First-principles data

compound  symmetry  case  experiment  theory  remark  result
sulvanite-type Cu3VTe4  -  -  -  HSE06  -  computed Eg 1.10 eV
Li2BaGeSe4  #121  start: r²SCAN  band gap = 2.4 eV (powder)  G0W0@r²SCAN  -  G0W0-corrected r2SCAN minimum direct band gap 2.99 eV; ΔEg (direct minus fundamental, G0W0 from r²SCAN) 0.00 eV
LaTaO2F4  #87  -  -  r²SCAN+rVV10  -  formation energy with respect to competing phases 37 meV atom⁻¹
Zn3(PO4)2  #14  -  -  r2SCAN  -  shallow-donor binding energy in the hydrogenic effective-mass approximation 113.97 meV; donor Bohr radius 7.7 Å; static dielectric constant for point-charge screening 8.5
CsPaO3  #221  (100)-oriented surface, alternate slab termination  -  r2SCAN  may be polar  surface energy 1.19 J m-2
ordered Sn0.5Ge0.5S  #11  -  -  rev-vdW-DF2  -  ΔEf -0.43 eV per atom
Ca2SnSe3  #44  -  -  r2SCAN  -  shallow-donor binding energy in the hydrogenic effective-mass approximation 2.58 meV; donor Bohr radius 52.7 Å; Eb (hydrogenic acceptor) 5.67 meV; aB* of a hydrogen-like acceptor 21.5 Å; static dielectric constant for point-charge screening 54.9
Cs2Ag2SnS4  #49  element: Ag, temperature: 600, vacancies: 0  -  PET-MAD corrected by r²SCAN, by classical dynamics  the mean slope of a curved Arrhenius plot  Ea for Ag diffusion (perfect lattice, DFT-corrected MLIP-MD) 0.18 eV
KLi2As  #194  -  -  r2SCAN  -  net magnetization 0.00 μB/atom
β-W  -  -  -  PBE  -  ΔEf 0.09 eV per atom
HgPbP14  #62  -  -  r2SCAN  -  ρ 3.87 g/cm3; cohesion energy 3.23 eV per atom
GaN: GaN with 1 C, 1 Mg and 1 H added, and 1 Ga and 2 N removed, structure df3cfd  -  -  -  Ours   (PBEsol)  -  energy change from the start -1.19 eV
Sc2Pd2Hg  P4mm  -  -  r²SCAN+rVV10  -  average volume per atom 18.6 Å³/atom
Sr2ThC6  P21/c  -  -  r²SCAN+rVV10  -  net magnetization 0.00 μB/atom
Tl3ZnF5  #215  -  -  r2SCAN  -  average volume per atom 21.0 Å³/atom
KPt3  #221  nonmagnetic calculation  -  r²SCAN+rVV10  -  average volume per atom 17.1 Å³/atom
Na3MoO4Br  #129  -  -  an optimally tuned hybrid (PBE-based)  -  optimally tuned short-range exact-exchange fraction 55.0 %; mean-square spread of the Wannier orbital chosen for optimal tuning 1.64 Å²
Ag2MgBr4  #227  -  -  r²SCAN+rVV10  -  net magnetization 0.00 μB/atom
Y2MgCu2  #127  hydrogen interstitial (H_i)  -  r2SCAN  -  H binding energy (one added atom) 0.71 eV; V(host + one H atom) − V(host) 1.9 Å^3; total magnetic moment of the cell with one extra H atom relative to the pristine cell -1 μ_B
DyTaO4  #13  -  -  HSE06  4f levels left out  computed Eg 5.69 eV
Hf7N8  #166  (0001)-oriented surface  -  r2SCAN  -  work function φ 5.66 eV
Na2BaTe2  #164  -  -  r²SCAN+rVV10  -  average volume per atom 36.1 Å³/atom
HfO2: the (−111) surface of monoclinic HfO2 with 5 F and 1 H added, and 2 O removed, structure cdc8d5  -  -  -  Ours   (PBEsol)  -  energy change from the start -1.56 eV
KCuZrS3  #63  -  -  r2SCAN  -  ρ 3.71 g/cm3; cohesion energy 4.71 eV per atom